Calculations on ScTaO4 (P-4m2) with LDA (remark: without LO-TO splitting) yield a highest optical phonon frequency at Γ of 697 cm^-1. Calculations on LiF with RPBE+D3 yield an average high-frequency dielectric constant of 1.994, a n∞ (orientational average) of 1.412 and a Δn (ne − no) of 0.000. In the lab, LiF (Fm-3m) shows an electronic permittivity of 1.9 (cubic) and a refractive index of 1.4 (at 1000 nm). Calculations on alpha′-Ag3In (Pm-3m) (+1.6% biaxial strain in the (111) plane, other dimensions held) with PET-OMAD-S (machine-learned potential) (remark: without LO-TO splitting) yield a highest optical phonon frequency at Γ of 146 cm^-1. Calculations on Mg2PbZnTe4 (R3m) with LDA yield a me* of 0.51 m0. Calculations on Cu2CdTiS4 (I-42m, #121) ((110) in-plane biaxial strain of -2.25%) with PET-MAD-S 1.6 (machine-learned potential) yield a cell volume per atom of 20 Å3/atom. Calculations on tetragonal Sr2MgWO6 with LDA yield a calculated minimum direct band gap of 3.035 eV. When Sr2MgWO6 (I4/m) is measured, the optical gap is 3.6 eV (at room temperature, from the onset of optical absorption). With MACE-MPA-0 (machine-learned potential), we obtain for ordered ScIn0.5Al0.5O3 (R3, #146) a cell volume per atom of 11 Å3/atom. With PET-OMAD-S (machine-learned potential), we obtain for ordered InP0.25As0.5Sb0.25 (Pmm2, #25) (remark: without LO-TO splitting) a highest optical phonon frequency at Γ of 301 cm^-1. Calculations on Fe (Fm-3m) with LDA (remark: doubtful) yield a Debye temperature (elastic) of 704.4 K. Measurements on Fe (phase not stated) find a Debye temperature of 470 K (low-temperature limit, approximate). Calculations on HfGeSn2O8 (Pmm2, #25) with r²SCAN+rVV10 yield a ΔEf of -2.2 eV/atom. Calculations on PbHgSeTe (P3m1, #156) with PBE (remark: doubtful) yield an elastic stiffness coefficient c11 of 39.34 GPa, an elastic stiffness coefficient c12 of 25.82 GPa, an elastic stiffness coefficient c13 of 27.47 GPa, an elastic stiffness coefficient c33 of 34.42 GPa and an elastic stiffness coefficient c44 of -1.69 GPa. Calculations on ScHf3Al12 (P4mm, #99) (uniaxial [001] strain of -2%) with PBE yield a cell parameter a of 4.026 Å, a unit cell dimension c of 16.84 Å, a crystal density of 5.502 g/cm3, an average nearest-neighbor distance of 2.840 Å, a shortest Sc–neighbor distance in the first coordination shell of 2.837 Å and a d_max from Sc to its first coordination shell of 2.986 Å. Calculations on Sn2BiNbO6 (P4/mmm, #123) with PBE (remark: without LO-TO splitting) yield a highest optical phonon frequency at Γ of 680 cm^-1. With MS2, we obtain for B2 AuZn (Pm-3m, #221) a cell volume per atom of 15 Å3/atom. When it is measured, the volume is 15.48 Å³/atom (diffraction). Calculations on fluorite-type AuIn2 with PBE yield a cell volume per atom of 25 Å3/atom. Measurements on it find a volume of 22.91 Å³/atom (diffraction). Calculations on SnGeSiS6 (Cc, #9) ((001) in-plane biaxial strain of -2%) with PBE yield a me* of 0.54 m0.